DFT results

Formula & Symmetry & System & Theory & Remark & Result & experiment \\
\hline
trigonal ordered InSe₀.₅S₀.₅ & P-3m1, No. 164 & nanosheet, 3 layers & rSCAN & doubtful & valence band maximum below the vacuum level 6.0 eV & - \\
cubic ordered Al₀.₂₅Ga₀.₇₅P & P-43m, No. 215 & - & PET-MAD-S 1.6 (machine-learned potential) & - & atomic volume 20 Å³ per atom & - \\
Sb4S3Te3 & - & Ge substituting for Sb (next to 1 S) in a sheet, 1 in 8 & DFT (PBE) & doubtful & work function Φ 5.8 eV & - \\
hexagonal HfMoN₂ & P-6m2, No. 187 & (11-20) facet, 4.5 Å film & BLYP & - & mean density of states in a window of roughly ±0.2 eV centred on EF 0.550 states/eV per atom & - \\
zircon-type ScPO₄ & - & - & DFT (PBE) & - & atomic volume 11 Å³ per atom & volume = 10.50 Å³/atom (diffraction) \\
trigonal ordered GaTe₀.₅Se₀.₅ & P3m1, No. 156 & nanosheet, 1 layer & PBE+D3(BJ) & - & nearest-neighbor distance averaged over all atoms 2.514 Å; geometric thickness (center to center of the outermost atoms) 4.908 Å; length of lattice vector a 3.930 Å & - \\
tetragonal Ga₂PN & P-4m2, No. 115 & - & PBE+D3(BJ) & - & calculated bandgap 0.0 eV & - \\
monoclinic SnSi₂Ge₃N₈ & Pm, No. 6 & - & DFT (PBEsol) & - & energy relative to the composition-weighted average of Sn₃Ge₃N₈ and Si₃Ge₃N₈ in their P-6 forms 56.53 meV/atom & - \\